DFT results

| formula | space group | system | functional | remark | result | expt. |
|---|---|---|---|---|---|---|
| W3MoS8 | P-6m2 | +1% uniaxial strain along [1-100] | PBE+D3(BJ) | - | lattice constant a 3.175 Å; lattice constant c 24.23 Å; density 7.141 g/cm³; mean distance to the nearest neighbour 2.405 Å; shortest distance from S to its first shell of neighbours 2.400 Å; longest distance from S to its first shell of neighbours 2.415 Å | - |
| WSO6 | P4mm | - | SevenNet-l3i5 (machine-learned potential) | - | volume 12.0 Å³ per atom | - |
| L10 NiPt | P4/mmm | - | AM05 | - | magnetic moment 0.54 μB per atom | Ni0.5Pt0.5 (alloy, Fm-3m): saturation moment per atom = 0.22 μB (average moment per atom) |
| Zr5CN4 | R-3m | at 6 GPa | PBEsol | - | lattice constant a 3.218 Å; lattice constant c 39.30 Å; density 7.408 g/cm³; mean distance to the nearest neighbour 2.265 Å | - |
| LaYRu4As4 | C2/m | - | MACE-MPA-0 (machine-learned potential) | - | bulk modulus 125 GPa | - |
| α-SnO | - | +2% isotropic strain within the (001) plane | r2SCAN+D3(BJ) | - | volume 17.7 Å³ per atom | unstrained SnO (P4/nmm): volume = 18.13 Å³/atom (296 K, diffraction) |
| Li6CSe | R-3m | - | AM05 | - | theoretical smallest direct gap 0.566 eV | - |
| ReTe2 | R3m | - | SCAN | doubtful: it includes the strain energy of another functional's geometry | formation energy 0.20 eV per atom | - |